Calculated properties

- CoYGe [No. 129]: r2SCAN meta-GGA lattice parameter along the a axis 4.006 Å, mass per unit volume 6.780 g/cc, average nearest-neighbor distance 2.579 Å, mean nearest-neighbour (NN) distance of germanium for a coordination number of 4 2.423 Å
- dimanganese boride [No. 140]: DFT-LDA density of electronic states g(E) within roughly 0.4 eV on either side of the Fermi level 0.923 states/eV per atom
- Ni2PtCoFe2 [No. 99]: mTASK density of electronic states g(E) within roughly 0.2 eV on either side of the Fermi level 0.711 states/eV per atom, spin polarisation of the electronic states near the Fermi level -63.41 %, largest on-site spin moment 3.196 μ_B
- ordered Rb0.5Na0.5ZnP [No. 164]: DFT (PBEsol) average electron effective mass 0.14 m_e
- NbHf2N2 [No. 166]: r2SCAN meta-GGA product of resistivity and electron mean free path along the c direction 7.722 10⁻¹⁶ Ω m²
- CdAg2GeS4 [No. 121], +2% uniaxial strain along [100]: B3LYP computed band gap 1.88 eV [observed: unstrained CdAg2GeS4 (Pna21): optical gap = 2.32 eV (at an unstated temperature, by diffuse reflectance spectroscopy)]
- In2Sn [P63/mmc]: TM V/N 25.4 A^3/atom
- YZr2Rh3 [P4/mmm]: HSE06 hybrid DFT formation enthalpy -0.99 eV atom⁻¹
- Cu2Pt3Ba [No. 191]: DFT-LDA formation enthalpy -0.47 eV atom⁻¹
- ordered In0.5Al0.5As0.5Sb0.5 [No. 25], at 0.5 GPa: AM05 V/N 28.4 A^3/atom
- As4SeS3Cl4 [No. 8]: optB88-vdW (remark: doubtful: it includes the strain energy of another functional's geometry) mixing enthalpy with respect to P21/m AsSCl and P21/m AsSeCl 5.580 meV per atom
- Ga2MoNaF6 [No. 225]: PBEsol+DMFT maximum dynamically screened moment of a d shell in the paramagnetic state 2.846 μ_B, largest instantaneous d-shell magnetic moment 2.947 μ_B